MnAlF5 (space group Immm, No. 71), +0.8% equibiaxial strain in (100) by CHGNet 0.3.0 (machine-learned potential) -> V/N 13 Å^3/atom; vs experiment: unstrained MnAlF5 (Cmcm): volume 12.03 Å³/atom (diffraction)
Hf2ZrTi3N6 (space group C2/m, No. 12), under an applied pressure of 9 GPa by HSEsol+SOC -> V/N 10 Å^3/atom
ordered In0.25Al0.75P0.5As0.5 (space group Amm2, No. 38), under uniaxial strain of +1.2% in the [100] direction by r²SCAN -> V/N 23 Å^3/atom
Y2H2SOSe2 (space group Pm, No. 6) by r²SCAN -> V/N 19 Å^3/atom